GGA-PBEsol predicts that orthorhombic Hf2La2O7 [Cmc21, #36] has a volume of 14.3 Å3/atom.
r2SCAN+rVV10 predicts that tetragonal InLaSb [I41md, #109] has a volume of 30.7 Å3/atom.
r²SCAN gives antiperovskite BPbSc3 ([110]–[001] shear strain: +1.5%) a density of states within about 0.2 eV of the Fermi energy of 0.214 states/eV per atom, an energy relative to the unstrained structure of 0.935 meV atom⁻¹ and a shear component of the stress tensor of 0.979 GPa.
r²SCAN predicts that rock-salt ZrC [Fm-3m] has a density of states within about 0.2 eV of the Fermi energy of 0.132 states/eV per atom.
GGA-PBEsol gives delafossite AlCuO2 [R-3m, #166] a formation energy of -2.12 eV per atom.
r²SCAN gives monoclinic O4TiV [P21/c, #14] (+1.5% equibiaxial strain in (001), other strain components zero) a net magnetic moment μ of 0.17 μB per atom.
PET-MAD-S 1.6+D3(BJ) (machine-learned potential) gives beta-GaS (ε_biax = -1.5% in the (0001) plane) an energy relative to the unstrained structure of 4.786 meV atom⁻¹ and a mean in-plane stress (negative in compression) of -2.464 GPa.
GGA-PBEsol predicts that a free-standing 2D crystal of BiSbSe3 (isotropic in-plane strain of +2%) has an electron affinity of 5.30 eV.
GGA-PBEsol gives a free-standing 2D crystal of Ga2S3Sb2Te3 (lattice fixed to that of Sc2Sb2S3Te3) a mean nearest-neighbour distance of 2.490 Å, a thickness t measured between outermost atomic centres of 7.308 Å and an average of the 6 shortest interatomic distances from the Ga site of 2.860 Å.
GGA-PBEsol predicts that tetragonal O4TiZr [I-4m2, #119] (remark: without LO-TO splitting) has a highest phonon wavenumber at q = 0 (without LO–TO splitting) of 660 cm⁻¹. In experiments on O4TiZr (alloy, Pbcn), the highest zone-centre phonon is 799 cm⁻¹ (Raman spectroscopy).
PBE+U predicts that Lu2MnPtO6 [P21/c] has a maximum atom-resolved spin moment of 4.520 μ_B.
LDA gives a free-standing 2D crystal of GeSe (isotropic in-plane strain of +2.25%) a valence band maximum below the vacuum level of 5.20 eV.